Measurements on MoTe2 (P63/mmc) find an electron affinity of 4.14 eV (film, 5.6 nm, UPS valence edge combined with the Tauc gap).
Task: estimate the LDA result for a two-dimensional (2D) nanosheet of hexagonal molybdenum(IV) telluride (1 monolayer).
Answer: electron affinity 3.9 eV

Measurements on SrSe (Fm-3m) find an optical gap of 3.73 eV (NaCl type, 300 K, absorption edge).
Task: estimate the HSE06@PBE result for rock-salt strontium monoselenide (space group Fm-3m).
Answer: calculated band gap 3.1 eV

Q: What does revTPSS give for Bi4 S4 Se1 Te1 (space group Cm)?
A: The mean electron effective mass is 0.19 electron masses.

Q: What does SevenNet-l3i5 (machine-learned potential) give for SnSiO4 (space group I41md)?
A: The formation energy is -2.0 eV per atom.

Task: estimate the LDA result for a two-dimensional (2D) nanosheet of I6 Na2 Re1 (space group R-3) (2-layer-thick film).
Answer: net magnetic moment 0.3 μB per atom

Q: What does PBEsol give for a neutral zinc-on-zirconium antisite in Ga1 Zn2 Zr1 (space group P4/mmm) (32-atom supercell)?
A: The density of states within about 0.4 eV of the Fermi level is 0.373 states/eV per atom.

Q: What does PBE give for La1 Sc1 Te1(1 0 0) surface (space group P4/nmm) (4.4 Å thick film)?
A: The surface energy is 0.9 J/m².

Q: What does PET-OMAD-S+D3(BJ) (machine-learned potential) give for a sheet of Sb2OS2 (space group C2/m) (1 layer)?
A: The cleavage energy is 0.7 J/m².

Q: What does LDA give for the (11-20) surface of Cd3S2Se (space group P3m1) (8.5 Å film)?
A: The ionization potential is 6.0 eV.

Task: estimate the r2SCAN result for Hf1 Ti3 (space group Imm2).
Answer: density of states within about 0.2 eV of the Fermi level 0.907 states/eV per atom and mean Fermi velocity 3.064 10⁵ m/s

Experiment gives CsPbBr3 (Pnma) an ionisation energy of 5.8 eV (film).
Task: estimate the PBEsol result for the (010) surface of orthorhombic CsPbBr3 (space group Pnma) (9.1 Å film).
Answer: ionization potential 5.9 eV

Task: estimate the PBE result for AlGa3PAs2Sb (space group Cm) (remark: doubtful: the gap is so narrow that the bands may be inverted).
Answer: mean electron effective mass 0.03 electron masses

In experiments on GeS (orthorhombic (GeS-type, Pnma)), the ionisation energy is 5.7 eV (photoemission).
Task: estimate the r2SCAN result for a two-dimensional (2D) nanosheet of α-germanium(II) sulfide (3-layer-thick film).
Answer: ionization potential 5.1 eV

Q: What does LDA give for a two-dimensional (2D) nanosheet of Bi1 F1 S2 Sr1 (space group P4/nmm) (2-layer-thick film)?
A: The ionization potential is 5.4 eV.

Task: estimate the PBEsol result for Fe4 Ni1(1 1 0) surface (space group I4/m) (8.8 Å thick film).
Answer: net magnetic moment 2.3 μB per atom

When bulk MnGe (P213) is measured, the band gap is 0 eV (a metal, no gap).
Task: estimate the PBEsol result for B20-type manganese monogermanide(0 0 1) surface (4.8 Å thick film).
Answer: calculated band gap 0.0 eV